ScNi2 (Fd-3m): calculated and measured properties

Volume: calculated: r2SCAN meta-GGA 13.38 Å³/atom; PET-OMAD-S (machine-learned potential) 13.17 Å³/atom; DFT-LDA 12.69 Å³/atom; HSE06 hybrid DFT 13.46 Å³/atom; PET-OMat (a learned potential that was trained on PBE), at its own relaxed structure and not DFT's 13.65 Å³/atom; r²SCAN+rVV10 13.25 Å³/atom; SevenNet-0 (machine-learned potential) 13.67 Å³/atom; MS2 13.29 Å³/atom; DFT (PBE) 13.77 Å³/atom; rVV10 13.89 Å³/atom; HSE12s 13.41 Å³/atom; AM05 13.18 Å³/atom; B3LYP 13.83 Å³/atom; PBE0 13.41 Å³/atom | expt.: 13.72 Å³/atom (diffraction)
Formation energy: calculated: vdW-DF2 -0.553 eV/atom; RPBE -0.503 eV/atom; vdW-DF-cx -0.548 eV/atom; r2SCAN meta-GGA -0.488 eV/atom; rVV10 -0.527 eV/atom; HSE06 hybrid DFT -0.419 eV/atom; BEEF-vdW, with its ensemble's spread -0.517 eV/atom; DFT (PBE) -0.526 eV/atom; BLYP -0.565 eV/atom; PBE0 -0.4 eV/atom; DFT (PBEsol) -0.54 eV/atom; rev-vdW-DF2 -0.555 eV/atom; PBE+D3 -0.553 eV/atom; r²SCAN+D3 -0.502 eV/atom | expt.: -129 kJ/mol, or -0.4457 eV/atom (formation enthalpy, powder, direct synthesis calorimetry); -129 kJ/mol, or -0.446 eV per atom (formation enthalpy, give or take 0.024, by direct synthesis calorimetry)
Lattice constant a: calculated: r2SCAN meta-GGA 6.848 Å; HSE06 hybrid DFT 6.879 Å; HSEsol 6.796 Å; DFT-LDA 6.73 Å; r²SCAN+D3 6.809 Å; PBE0 6.853 Å; DFT (PBEsol) 6.813 Å; optB88-vdW 6.885 Å; r²SCAN+rVV10 6.826 Å; HSE06+D3 6.757 Å; r²SCAN0 6.911 Å; LAK 6.948 Å; DFT (PBE) 6.916 Å; RPBE 6.985 Å | expt.: 6.926 Å (diffraction); 6.906 Å (diffraction)